Calculated properties

Task: estimate the PBEsol result for orthorhombic Ti$_{3}$Sn (Pmmn) (uniaxial strain ∥ [001]: -1%).
Answer: volume 17.3 Å³/atom

Q: What does r²SCAN give for rhombohedral SrMg$_{2}$Sb$_{2}$O$_{8}$ (R$\bar{3}$)?
A: The volume is 13.3 Å³/atom.

Task: estimate the r²SCAN result for tetragonal BaYFe$_{2}$O$_{5}$ (P4/mmm) (remark: not the ground state).
Answer: volume 12.7 Å³/atom
In the lab, it shows a volume of 12.95 Å³/atom (diffraction).

Task: estimate the PET-OMAD-S (machine-learned potential) result for trigonal SnGePb$_{4}$ (P$\bar{3}$m1).
Answer: volume 36.8 Å³/atom

Task: estimate the SevenNet-l3i5 (machine-learned potential) result for cubic LaAlS$_{3}$ (Pm$\bar{3}$m).
Answer: volume 20.5 Å³/atom

Task: estimate the MACE-MPA-0 (machine-learned potential) result for tetragonal TiNi$_{4}$Zn$_{2}$Ge (P4/mmm) (P4/mmm configuration, 67% heteroatomic pairs).
Answer: volume 12.5 Å³/atom

Task: estimate the MACE-MPA-0 (machine-learned potential) result for triclinic ZnCdGe$_{2}$P$_{3}$As (P1).
Answer: volume 22.6 Å³/atom

Q: What does PET-OMAD-S (machine-learned potential) give for tetragonal CdZnSe$_{2}$ (P4/mmm)?
A: The volume is 20.5 Å³/atom.

Task: estimate the PBEsol result for Pb3CdSe4 (I4/mmm) (at 8 GPa).
Answer: volume 24.0 Å³/atom

Task: estimate the r²SCAN result for Cd4SeS3 (Cmmm).
Answer: volume 21.0 Å³/atom

Q: What does r²SCAN give for orthorhombic Rb$_{2}$K$_{2}$Cd$_{2}$SnSi (Amm2)?
A: The volume is 37.5 Å³/atom.

Task: estimate the SOGGA result for Ge2Sb2Se5 (Cm).
Answer: volume 24.6 Å³/atom